DFT results

- zinc-blende GaSb (F-43m), +0.75% biaxial strain in the (110) plane: GGA-PBE (remark: without LO-TO splitting) top zone-centre optical mode 208 1/cm [lab value: unstrained GaSb (zinc blende, F-43m): highest zone-centre phonon 225.6 cm⁻¹ (Raman scattering)]
- orthorhombic W5Ta (Cmmm): SevenNet-l3i5 (machine-learned potential) (remark: without LO-TO splitting) top zone-centre optical mode 191 1/cm
- InSbSe2Te (R3m): PBE+D3(BJ) (remark: without LO-TO splitting) top zone-centre optical mode 187 1/cm
- tetragonal RuNb: GGA-PBEsol (remark: without LO-TO splitting) top zone-centre optical mode 159 1/cm
- BiSbTe3, sheet, +1.5% biaxial strain in its plane: GGA-PBEsol (remark: without LO-TO splitting) top zone-centre optical mode 164 1/cm
- tetragonal GeSi2 (I-4m2), uniaxially strained by +1% along [001]: Tersoff (force field) (remark: without LO-TO splitting) top zone-centre optical mode 511 1/cm
- monoclinic Co3Ir4Ru (P2): PET-OMat-S (machine-learned potential) (remark: without LO-TO splitting) top zone-centre optical mode 227 1/cm
- tetragonal Zr2InRbO6 (I-42m): GGA-PBE (remark: without LO-TO splitting) top zone-centre optical mode 749 1/cm
- orthorhombic ordered Ga0.75Al0.25N (Amm2), uniaxially strained by -1% along [010]: GGA-PBEsol (remark: without LO-TO splitting) top zone-centre optical mode 702 1/cm
- zinc-blende Si0.5Ge0.5: GGA-PBEsol (remark: without LO-TO splitting) top zone-centre optical mode 406 1/cm [lab value: Si0.5Ge0.5 (diamond-type random alloy, Fd-3m): highest zone-centre phonon 490 cm⁻¹ (film, 300 K, Raman scattering)]
- monoclinic HfSrC4 (C2/m): GGA-PBEsol (remark: without LO-TO splitting) top zone-centre optical mode 1596 1/cm
- HfSnO4 (Cmmm), -0.5% uniaxial strain along [010]: GGA-PBE (remark: without LO-TO splitting) top zone-centre optical mode 744 1/cm